Computed values

PBE0 run on monoclinic KSc(SO4)2 (C2/m, #12) finished: calculated band gap = 7.25 eV
r²SCAN run on rhombohedral NaScSe2 (R-3m, #166) finished: calculated band gap = 1.64 eV
HSE06 run on SrB2O3F2 (P321) finished: calculated band gap = 9.04 eV
HSE06 run on monoclinic Be3O(BO3)Br (C2, #5) finished: calculated band gap = 6.04 eV
r²SCAN run on tetragonal CaFe4Ni8 (I4/mmm, #139) finished: calculated band gap = 0.00 eV
HSE06 run on orthorhombic SnBr2 (C2221, #20) finished: calculated band gap = 2.63 eV; vs observed: SnBr2 (Pnma): band gap = 3.4 eV (powder, 300 K, diffuse reflectance)
r²SCAN run on Gd2AuON (P3m1) finished: calculated band gap = 1.19 eV
r²SCAN run on monoclinic K4Au5Sn (Cm, #8) finished: calculated band gap = 0.00 eV